We ran GGA-PBEsol on NaLuPo2 (space group R-3m) and found that its energy of formation is -0.96 eV/atom. We ran r²SCAN on Mg2Cd3SeSTe3 (space group C2221) and found that its energy of formation is -0.83 eV/atom. We ran r²SCAN on Ga5Ge (space group Cmmm) and found that its energy of formation is 0.20 eV/atom. We ran HSE06+D3(BJ) on a 2D form of HfZr2S3Te3 (space group P1) (1 layer) (remark: doubtful: it includes the strain energy of another functional's geometry) and found that its energy of formation is -1.25 eV/atom. When ScZrFeSiGe (space group Cm) is calculated with HSE, the energy of formation is -0.56 eV/atom. We ran mBEEF on AuGaTe3 (space group P-1) (remark: doubtful: it includes the strain energy of another functional's geometry) and found that its energy of formation is -0.19 eV/atom. We ran GGA-PBEsol on CaRh2Si2 (space group I4/mmm) and found that its energy of formation is -1.01 eV/atom. We ran rMS-RPBEl on YTaO4 (space group I41md) (remark: doubtful: it includes the strain energy of another functional's geometry) and found that its energy of formation is -3.01 eV/atom. Measurements on YTaO4 (M' monoclinic, P2/c) find a formation enthalpy of -2067 kJ/mol (powder, 298 K, oxide melt solution calorimetry with literature oxide enthalpies). When Sc6As5Se (space group C2/m) is calculated with AM05 (remark: doubtful: it includes the strain energy of another functional's geometry), the energy of formation is -1.46 eV/atom. We ran r2SCAN+SOC on La2PTe (space group R3m) (remark: doubtful: it includes the strain energy of another functional's geometry) and found that its energy of formation is -1.85 eV/atom. When Y8Cu5AuZn2 (space group I4/mmm) is calculated with r²SCAN, the energy of formation is -0.37 eV/atom. When Ca2Ag (space group P-62m) is calculated with PET-OMat-S (machine-learned potential), the energy of formation is -0.25 eV/atom. We ran r²SCAN on Sr3Zn3Cd2InGa6 (space group C2) and found that its energy of formation is -0.40 eV/atom. When BaSeAsPO8 (space group Cm) is calculated with optB88-vdW (remark: doubtful: it includes the strain energy of another functional's geometry), the energy of formation is -1.87 eV/atom. When Sc5ZrSb6 (space group C2/m) is calculated with HSE (remark: doubtful: it includes the strain energy of another functional's geometry), the energy of formation is -1.08 eV/atom. We ran r2SCAN+D4 on CaAl2Te4 (space group P4/nbm) (remark: doubtful: it includes the strain energy of another functional's geometry) and found that its energy of formation is -0.92 eV/atom.